Ag2HfTeO6 (space group R3) was studied in SevenNet-l3i5 (machine-learned potential), where its atomic volume equals 14.5 Å^3/atom.
MoNbSi₂C₄ (space group P3m1) (P3m1 chemical order, 40% hetero-pairs) was studied in PET-OMat-S (machine-learned potential), where its atomic volume equals 12.1 Å^3/atom.
RuAg₆Pd₂ intermetallic (space group Immm) was studied in PBEsol+DMFT, where its maximum long-time d-shell magnetic moment in the paramagnetic phase equals 1.526 μ_B, its largest instantaneous d-electron local moment equals 1.974 μ_B and its quasiparticle mass enhancement factor m*/m_b equals 2.581.
Within r2SCAN, ordered In₀.₂₅Ga₀.₇₅Sb₀.₇₅As₀.₂₅ (space group R3m) is found to have a density of 5.504 g/cm³, an average nearest-neighbor distance of 2.606 Å, an a-axis length of 4.339 Å, a unit-cell parameter c of 42.43 Å and a Sb-site bond length averaged over the 4 nearest neighbours of 2.672 Å.
ordered VZrSe₃.₅Te₀.₅ (space group Pm) (in the Hf₂Zr₂Se₇Te lattice) was studied in vdW-DF, where its density of electronic states g(E) within roughly 0.4 eV on either side of the Fermi level equals 0.622 states/eV per atom, its spin polarisation in the vicinity of the Fermi level equals 73.28 % and its highest spin moment of any atom equals 1.594 μ_B.
Si₂Ge (space group P6₃/mmc) (in the Ni₂Ge lattice) was studied in LAK, where its calculated energy band gap equals 0.00 eV.
Within HSE06, rubidium chromium oxide (Rb₃CrO₈) (space group I4̄2m) is found to have a magnetization M of 0.08 Bohr magnetons per atom.
Within PBEsol, CrPd₃ intermetallic (space group I4/mmm) is found to have an atomic volume of 14.1 Å^3/atom.
AuAl₈ intermetallic (space group I4/mmm) ((100) biaxial strain, ε = +0.75%) was studied in EAM (force field), where its strain energy equals 0.599 meV per atom and its average in-plane normal stress (+ tensile, − compressive) equals 0.731 GPa.
Within MEAM (force field), Ni₂Cu₃ intermetallic (space group Immm) ((100) biaxial strain, ε = +2%) is found to have an atomic volume of 11.7 Å^3/atom.
Y2Co8SiGe (space group Immm) was studied in r2SCAN, where its magnetization M equals 1.05 Bohr magnetons per atom.
potassium silver lanthanum chloride (K₂AgLaCl₆) (space group Fm3̄m) was studied in r2SCAN, where its atomic volume equals 32.1 Å^3/atom.
Measurements on unstrained Mg2Si (Fm-3m) find a volume of 21.34 Å³/atom (diffraction). anticotunnite magnesium silicide (uniaxially strained by -0.8% along [001]) was studied in PBEsol, where its atomic volume equals 19.3 Å^3/atom.
Within HSE06, PtCuGaZn intermetallic (space group F4̄3m) is found to have a second-order elastic constant C44 of 75.84 GPa and a Hill-averaged Poisson ratio of 0.413.
Within HSE06, lithium lutetium rhodium antimonide (LiLuRhSb) (space group F4̄3m) is found to have a calculated energy band gap of 0.91 eV.
Ni5Au2Sb (space group I4/mmm) was studied in r2SCAN, where its E_form equals 0.01 eV per atom.
ScIn₂B₂N₅ (space group Cm) was studied in PBEsol, where its m_e* equals 0.33 m0.
C₈H₅NiS₅ (space group P2₁) (under 6 GPa pressure) was studied in HSE06+D3(BJ), where its calculated energy band gap equals 0.95 eV.
When unstrained SiC (R3m) is measured, the volume is 10.33 Å³/atom (diffraction). SiC (silicon carbide) (space group P3m1) ((112̄0) biaxial strain, ε = -1%) was studied in MEAM (force field), where its atomic volume equals 10.2 Å^3/atom.
YAuSnS3 (space group Cmcm) was studied in r2SCAN, where its largest Au–ligand distance in the first coordination shell equals 2.330 Å.
Within rVV10, C₆N₆O₃ (space group P2₁) (+2.25% biaxial strain parallel to (001), zero out-of-plane strain) (remark: doubtful) is found to have a harmonic average of the effective mass of holes over crystal directions of 4.923 m0.
Within HSE03, WMo3Se3Te5 (space group P3m1) (-1.5% biaxial strain in the (0001) plane) is found to have a calculated E_g^dir of 1.192 eV.
Within r2SCANh, thortveitite-type scandium disilicate is found to have a calculated energy band gap of 5.98 eV.
Sc₂Te₃ (scandium(III) telluride) (space group R3̄c) was studied in PBEsol, where its second-order elastic constant C44 equals 32.69 GPa, its Hill-averaged Poisson ratio equals 0.296, its longitudinal acoustic velocity (polycrystalline average) equals 3.955 km/s, its aggregate shear-wave velocity V_S equals 2.131 km/s and its θ_D from elastic constants equals 229.9 K.
magnesium silver aluminum sulfide (Mg₂AgAlS₄) (space group Aem2) was studied in PBEsol, where its E_form equals -1.07 eV per atom.
ordered Hf₀.₅Zr₀.₅Pt₆In (space group I4/mmm) ((110) biaxial strain, ε = +4.5%) was studied in HSE12s, where its density of electronic states g(E) within roughly 0.4 eV on either side of the Fermi level equals 0.330 states/eV per atom, its strain energy equals 41.17 meV per atom and its average in-plane normal stress (+ tensile, − compressive) equals 9.086 GPa.
In the lab, unstrained Ti (hexagonal) shows a band gap of 0 eV (a metal, no gap). ω-titanium (uniaxially strained by +0.5% along [0001]) was studied in HSE06, where its calculated energy band gap equals 0.00 eV.
Mn2Ag2AsS6 (space group C2/c) was studied in PBEsol+DMFT, where its calculated energy band gap equals 0.00 eV.
Within PBEsol+SOC, PdAu2Zn2 (space group R-3m) is found to have a density of electronic states g(E) within roughly 0.2 eV on either side of the Fermi level of 0.233 states/eV per atom.
HfTiAl (space group P63/mmc) was studied in PBEsol, where its bulk elastic modulus equals 119 GPa.
YCa₃NP₂ (space group Immm) was studied in PBEsol, where its calculated energy band gap equals 0.46 eV.
tantalum indium carbide (Ta₂In₂C) (space group R3̄m) (in the Zr₂In₂C lattice) was studied in PBEsol, where its density of electronic states g(E) within roughly 0.2 eV on either side of the Fermi level equals 0.410 states/eV per atom.